According to HSE06, MgPd₃S₆ [C2/m] has a calculated Eg (direct) of 1.23 eV.
According to r²SCAN, HfNi₄Ga₃ [Im-3m] has a ΔEf of -0.35 eV/atom.
According to r2SCAN+D4, GeSiH6Br2 [Cm] has a calculated band gap of 4.85 eV.
At the a study of an altermagnet's splitting in HSE06 (with r2SCAN+U's k-mesh correction) level, Na₂MnCl₄ [Pbam] shows a mean altermagnetic spin-splitting energy calculated with the HSE06 hybrid functional of 0.003 eV.
At the PBEsol level, Er₁₁Au₃ [P2₁/m] shows a ΔEf of -0.40 eV/atom.
According to r²SCAN, PtSnF₆ [R-3] has a mass per unit volume of 6.19 g/cc, an energy relative to competing phases of 80 meV per atom and a cohesive energy per atom of 3.79 eV/atom.
According to r²SCAN, YB₂C₂ [P4/mbm] has a mass per unit volume of 4.38 g/cc, an energy relative to competing phases of -43 meV per atom and a N(EF) of 0.184 per eV per atom.
At the r²SCAN level, A15 niobium-tin [Pm-3n] shows a bulk elastic modulus of 173 GPa. As measured, it has a bulk modulus of 160 GPa (300 K).
According to r²SCAN, YThW₂N₆ [Imm2] has a mass per unit volume of 10.53 g/cc, a cohesive energy per atom of 6.72 eV/atom and a N(EF) of 0.153 per eV per atom.
At the r²SCAN level, K3CuO2 [P42/mnm] (no spin) shows a mass per unit volume of 2.81 g/cc and a cohesive energy per atom of 3.21 eV/atom.
At the r²SCAN level, NaVW₂O₈ [P2] shows a maximum atomic magnetic moment μ_max of 1.46 Bohr magnetons, a spontaneous magnetization of 0.00 T and an energetic preference for ferromagnetism over the lowest-lying alternative ordering of -5 meV per magnetic atom.
At the r²SCAN level, MgCo₂P₂ [I4/mmm] shows a net spin moment of 0.21 μB/atom.